SevenNet-l3i5+D3(BJ) (machine-learned potential) gives AsAlO3 [R3m, no. 160] (at 1.5 GPa) a volume of 11.1 Å³ per atom. GGA-PBEsol predicts that TiSi3O8 [P-4m2, no. 115] (+2% uniaxial strain along [001], other dimensions held) has an electron effective mass of 3.29 electron masses. Measurements on Zr0.5Ti0.5O2 (alloy, Pbcn) find a band gap of 3.65 eV (diffuse reflectance at room temperature). PBE+U predicts that ordered Zr0.5Ti0.5O2 [P63mc, no. 186] has a calculated band gap of 4.26 eV. GGA-PBEsol gives ZrHfPb2O6 [I4mm, no. 107] (+2% biaxial strain in the (110) plane) (remark: doubtful) a hole mass (harmonic mean over directions) of 0.563 m_e.